Relaxed structures from a DFT study of Ce on Zn's site in ZnO (P63mc)

They can include metastable forms, forms that only their symmetry keeps from distorting, and reference structures, such as a clean host or a free molecule. Many lattices were held, and may come from another functional.

A supercell with the defect (1 Ce, 36 O and 35 Zn atoms, charge +2), relaxed in r2SCAN:
72
Lattice="9.7223 0 0 4.8612 8.4198 0 0 0 10.4402" pbc="T T T"
Zn 3.344 1.887 0.033
Zn 6.385 1.887 0.033
Zn 8.044 4.761 0.033
Zn 11.408 4.761 0.033
Zn 6.523 7.394 0.033
Zn 12.929 7.394 0.033
O 3.217 1.863 1.989
O 6.499 1.863 1.989
O 9.719 1.869 2.049
O 4.858 4.675 1.952
O 8.114 4.66 1.989
O 11.324 4.66 1.989
O 6.473 7.502 1.989
O 9.719 7.482 1.965
O 12.966 7.502 1.989
Zn 4.857 0.923 2.614
Zn 3.25 3.746 2.615
Zn 6.465 3.746 2.615
Zn 4.857 6.53 2.615
Zn 8.106 6.55 2.613
Zn 11.33 6.55 2.613
Zn 1.657 0.908 2.723
Zn 8.057 0.908 2.723
Zn 9.718 3.786 2.724
O 4.863 0.934 4.577
O 3.252 3.749 4.579
O 6.475 3.749 4.579
O 4.864 6.54 4.579
O 8.108 6.553 4.577
O 11.342 6.553 4.577
O 1.609 0.945 4.679
O 8.118 0.946 4.678
O 9.725 3.727 4.679
Zn 3.272 1.893 5.208
Zn 6.456 1.894 5.208
Zn 4.864 4.68 5.232
Zn 8.074 4.695 5.208
Zn 11.377 4.695 5.208
Zn 6.482 7.452 5.208
Zn 9.726 7.487 5.208
Zn 12.969 7.452 5.207
Zn 9.725 1.873 5.323
O 3.261 1.89 7.187
O 6.455 1.89 7.187
O 4.858 4.675 7.213
O 8.069 4.686 7.187
O 11.369 4.687 7.187
O 6.473 7.451 7.187
O 9.719 7.483 7.185
O 12.967 7.452 7.187
O 9.719 1.869 7.434
Zn 1.706 0.881 7.703
Zn 8.008 0.881 7.703
Zn 9.718 3.844 7.703
Zn 4.857 0.923 7.805
Zn 3.246 3.745 7.826
Zn 6.468 3.745 7.826
Zn 4.858 6.535 7.826
Zn 8.107 6.551 7.805
Zn 11.33 6.552 7.805
O 1.776 0.849 9.757
O 7.951 0.849 9.757
O 4.863 0.92 9.784
O 3.223 3.732 9.819
O 6.505 3.732 9.819
O 9.725 3.923 9.757
O 4.864 6.573 9.82
O 8.12 6.56 9.784
O 11.33 6.56 9.784
Ce 9.726 1.875 10.308
Zn 4.865 4.68 10.422
Zn 9.726 7.487 10.437

A supercell with the defect (1 Ce, 96 O and 95 Zn atoms, charge +2), relaxed in r2SCAN:
192
Lattice="12.9631 0 0 6.4815 11.2264 0 0 0 15.6603" pbc="T T T"
Zn 3.379 1.883 0.026
Zn 6.482 1.88 0.007
Zn 9.585 1.883 0.026
Zn 11.264 4.791 0.027
Zn 14.663 4.79 0.027
Zn 9.717 7.48 0.007
Zn 12.964 7.505 -0.002
Zn 16.211 7.48 0.007
Zn 8.161 10.165 0.027
Zn 17.766 10.165 0.027
O 3.226 1.87 1.98
O 6.481 1.871 1.98
O 9.735 1.871 1.98
O 12.962 1.87 1.989
O 4.853 4.673 1.968
O 8.108 4.673 1.968
O 11.349 4.665 1.981
O 14.575 4.665 1.98
O 6.481 7.492 1.968
O 9.722 7.484 1.98
O 12.963 7.476 1.975
O 16.203 7.483 1.98
O 8.095 10.302 1.981
O 11.336 10.294 1.975
O 14.589 10.294 1.975
O 17.83 10.302 1.98
Zn 4.868 0.931 2.628
Zn 8.092 0.93 2.628
Zn 3.248 3.746 2.637
Zn 6.48 3.746 2.609
Zn 9.712 3.746 2.637
Zn 4.865 6.545 2.609
Zn 8.097 6.546 2.609
Zn 11.342 6.557 2.628
Zn 14.583 6.557 2.628
Zn 6.48 9.345 2.637
Zn 9.729 9.35 2.628
Zn 16.195 9.349 2.628
Zn 12.962 9.354 2.605
Zn 1.662 0.91 2.69
Zn 11.298 0.91 2.69
Zn 12.961 3.791 2.69
O 1.613 0.941 4.629
O 4.854 0.94 4.595
O 8.11 0.94 4.595
O 11.351 0.941 4.629
O 3.235 3.739 4.604
O 6.482 3.744 4.581
O 9.73 3.739 4.604
O 12.964 3.734 4.63
O 4.863 6.549 4.581
O 8.102 6.549 4.581
O 11.343 6.541 4.596
O 14.584 6.54 4.595
O 6.482 9.364 4.604
O 9.715 9.361 4.596
O 12.964 9.356 4.579
O 16.212 9.36 4.595
Zn 6.483 1.876 5.219
Zn 4.866 4.681 5.218
Zn 8.099 4.681 5.218
Zn 6.482 7.481 5.219
Zn 9.719 7.483 5.219
Zn 12.964 7.488 5.219
Zn 16.209 7.483 5.219
Zn 11.347 10.29 5.219
Zn 14.582 10.29 5.219
Zn 3.247 1.875 5.258
Zn 9.718 1.875 5.258
Zn 12.964 1.872 5.294
Zn 11.338 4.682 5.258
Zn 14.59 4.682 5.258
Zn 8.103 10.286 5.259
Zn 17.825 10.286 5.258
O 3.23 1.865 7.233
O 6.481 1.874 7.194
O 9.732 1.866 7.233
O 4.861 4.678 7.193
O 8.1 4.678 7.193
O 11.352 4.671 7.233
O 14.573 4.671 7.233
O 6.481 7.483 7.194
O 9.719 7.483 7.194
O 12.962 7.485 7.193
O 16.206 7.483 7.194
O 8.101 10.302 7.233
O 11.343 10.29 7.193
O 14.582 10.29 7.193
O 17.824 10.302 7.233
O 12.962 1.871 7.267
Zn 4.868 0.93 7.819
Zn 8.093 0.931 7.819
Zn 3.249 3.747 7.827
Zn 6.48 3.744 7.822
Zn 9.712 3.748 7.827
Zn 4.862 6.547 7.822
Zn 8.099 6.547 7.823
Zn 11.342 6.558 7.82
Zn 14.582 6.558 7.82
Zn 6.481 9.344 7.828
Zn 9.73 9.351 7.82
Zn 12.963 9.355 7.819
Zn 16.195 9.351 7.82
Zn 1.62 0.935 7.887
Zn 11.341 0.935 7.887
Zn 12.962 3.742 7.887
O 4.867 0.931 9.8
O 8.097 0.931 9.8
O 3.252 3.749 9.808
O 6.482 3.746 9.803
O 9.712 3.749 9.809
O 4.864 6.548 9.803
O 8.101 6.549 9.803
O 11.345 6.557 9.801
O 14.582 6.557 9.801
O 6.483 9.343 9.809
O 9.731 9.354 9.801
O 12.964 9.356 9.798
O 16.197 9.354 9.801
O 1.608 0.943 9.897
O 11.356 0.943 9.896
O 12.963 3.729 9.897
Zn 3.273 1.885 10.411
Zn 6.482 1.877 10.415
Zn 9.691 1.886 10.411
Zn 4.872 4.685 10.433
Zn 8.092 4.685 10.433
Zn 11.315 4.699 10.412
Zn 14.612 4.699 10.412
Zn 6.482 7.472 10.433
Zn 9.719 7.483 10.416
Zn 12.964 7.492 10.42
Zn 16.209 7.483 10.416
Zn 8.107 10.257 10.412
Zn 11.35 10.289 10.42
Zn 14.579 10.289 10.42
Zn 17.821 10.257 10.411
Zn 12.964 1.872 10.506
O 3.274 1.89 12.406
O 6.481 1.882 12.398
O 9.687 1.89 12.406
O 4.866 4.681 12.419
O 8.095 4.681 12.419
O 11.308 4.697 12.407
O 14.616 4.696 12.407
O 6.481 7.476 12.42
O 9.712 7.478 12.399
O 12.963 7.484 12.405
O 16.213 7.478 12.399
O 8.102 10.25 12.407
O 11.343 10.29 12.405
O 14.583 10.29 12.405
O 17.824 10.25 12.406
O 12.962 1.87 12.699
Zn 1.726 0.873 12.919
Zn 11.234 0.873 12.919
Zn 12.962 3.864 12.919
Zn 4.889 0.926 13.024
Zn 8.071 0.927 13.024
Zn 6.481 3.742 13.037
Zn 3.26 3.753 13.039
Zn 9.701 3.753 13.04
Zn 4.86 6.548 13.037
Zn 8.101 6.548 13.037
Zn 11.335 6.578 13.025
Zn 14.589 6.577 13.024
Zn 6.481 9.33 13.039
Zn 9.744 9.334 13.025
Zn 16.181 9.333 13.024
Zn 12.963 9.355 13.03
O 1.794 0.835 14.982
O 11.169 0.835 14.982
O 4.9 0.917 15.007
O 8.063 0.917 15.007
O 3.217 3.728 15.034
O 6.482 3.741 15.024
O 9.746 3.729 15.034
O 12.963 3.941 14.982
O 4.86 6.55 15.024
O 8.104 6.55 15.024
O 11.34 6.592 15.007
O 14.587 6.591 15.007
O 9.759 9.331 15.007
O 16.169 9.331 15.007
O 6.482 9.383 15.034
O 12.964 9.355 15.01
Ce 12.963 1.87 15.464
Zn 4.871 4.683 15.653
Zn 8.093 4.684 15.653
Zn 6.482 7.474 15.653
Zn 11.361 10.281 15.658
Zn 14.567 10.281 15.658

A supercell with the defect (1 Ce, 36 O and 35 Zn atoms, charge +2), relaxed in HSE06 with r2SCAN's correction to the forces for the k-mesh:
72
Lattice="9.7644 0 0 4.8822 8.4562 0 0 0 10.4873" pbc="T T T"
Zn 3.358 1.898 0.031
Zn 6.41 1.898 0.031
Zn 8.076 4.78 0.03
Zn 11.459 4.779 0.03
Zn 6.55 7.423 0.03
Zn 12.984 7.422 0.031
Zn 9.768 7.52 0
O 3.235 1.874 1.996
O 6.525 1.874 1.996
O 9.762 1.877 2.035
O 4.88 4.697 1.965
O 8.148 4.683 1.996
O 11.377 4.683 1.996
O 6.502 7.533 1.996
O 9.763 7.516 1.977
O 13.022 7.533 1.996
Zn 4.879 0.928 2.628
Zn 3.265 3.764 2.629
Zn 6.495 3.764 2.629
Zn 4.88 6.561 2.628
Zn 8.143 6.58 2.628
Zn 11.38 6.58 2.628
Zn 1.675 0.909 2.729
Zn 8.084 0.908 2.729
Zn 9.762 3.814 2.729
O 4.883 0.938 4.6
O 3.264 3.764 4.603
O 6.504 3.764 4.602
O 4.884 6.57 4.602
O 8.141 6.58 4.6
O 11.39 6.579 4.6
O 1.616 0.948 4.689
O 8.15 0.947 4.69
O 9.766 3.745 4.689
Zn 3.284 1.9 5.233
Zn 6.484 1.9 5.233
Zn 8.109 4.714 5.233
Zn 11.423 4.714 5.233
Zn 6.509 7.485 5.233
Zn 9.767 7.519 5.233
Zn 13.024 7.485 5.233
Zn 9.766 1.881 5.325
Zn 4.885 4.7 5.252
O 3.273 1.895 7.223
O 6.486 1.895 7.223
O 4.88 4.697 7.245
O 8.11 4.706 7.222
O 11.414 4.705 7.223
O 6.503 7.488 7.223
O 9.762 7.515 7.22
O 13.021 7.488 7.223
O 9.761 1.877 7.446
Zn 1.706 0.89 7.736
Zn 8.05 0.889 7.736
Zn 9.761 3.85 7.736
Zn 4.878 0.928 7.84
Zn 8.143 6.58 7.84
Zn 11.38 6.579 7.84
Zn 3.261 3.762 7.859
Zn 6.498 3.761 7.859
Zn 4.879 6.564 7.86
O 1.751 0.872 9.816
O 4.883 0.925 9.832
O 8.015 0.87 9.816
O 9.767 3.899 9.817
O 8.154 6.587 9.832
O 11.379 6.587 9.832
O 3.239 3.75 9.864
O 6.531 3.749 9.864
O 4.884 6.601 9.865
Ce 9.765 1.88 10.373
Zn 4.885 4.7 10.474

A supercell with the defect (1 Ce, 36 O and 35 Zn atoms, charge +2), relaxed in PBEsol with r2SCAN's correction to the forces for the k-mesh:
72
Lattice="9.708 0 0 4.854 8.4074 0 0 0 10.449" pbc="T T T"
Zn 3.339 1.886 0.037
Zn 6.377 1.887 0.038
Zn 8.031 4.754 0.038
Zn 11.392 4.753 0.037
Zn 6.513 7.382 0.038
Zn 12.912 7.383 0.037
Zn 9.712 7.477 0
O 3.213 1.862 1.992
O 6.487 1.862 1.992
O 9.704 1.866 2.031
O 4.85 4.668 1.954
O 8.1 4.654 1.992
O 11.309 4.654 1.991
O 6.463 7.489 1.992
O 9.705 7.471 1.965
O 12.947 7.49 1.992
Zn 4.849 0.921 2.618
Zn 3.245 3.741 2.621
Zn 6.454 3.741 2.621
Zn 4.85 6.521 2.621
Zn 8.095 6.541 2.619
Zn 11.313 6.54 2.618
Zn 1.649 0.91 2.719
Zn 8.049 0.91 2.719
Zn 9.703 3.774 2.719
O 4.857 0.932 4.58
O 3.247 3.744 4.583
O 6.466 3.745 4.584
O 4.857 6.531 4.583
O 8.097 6.544 4.581
O 11.325 6.544 4.58
O 1.604 0.946 4.674
O 8.109 0.946 4.674
O 9.711 3.72 4.674
Zn 3.265 1.889 5.211
Zn 6.45 1.89 5.212
Zn 4.858 4.674 5.239
Zn 8.065 4.688 5.211
Zn 11.358 4.688 5.211
Zn 6.473 7.444 5.211
Zn 12.951 7.444 5.211
Zn 9.712 7.477 5.217
Zn 9.711 1.871 5.332
O 3.255 1.886 7.189
O 6.445 1.886 7.19
O 4.85 4.668 7.218
O 8.057 4.678 7.19
O 11.351 4.678 7.189
O 6.463 7.44 7.19
O 12.947 7.44 7.189
O 9.705 7.471 7.192
O 9.704 1.865 7.444
Zn 1.705 0.877 7.716
Zn 7.993 0.877 7.718
Zn 9.703 3.839 7.716
Zn 4.849 0.922 7.814
Zn 3.24 3.738 7.835
Zn 6.459 3.738 7.835
Zn 4.85 6.525 7.835
Zn 8.094 6.54 7.814
Zn 11.314 6.541 7.814
O 1.778 0.845 9.766
O 7.935 0.846 9.766
O 4.857 0.92 9.791
O 3.219 3.728 9.825
O 6.494 3.729 9.825
O 9.71 3.921 9.766
O 4.857 6.563 9.825
O 8.108 6.551 9.791
O 11.315 6.551 9.791
Ce 9.712 1.872 10.301
Zn 4.857 4.673 10.437
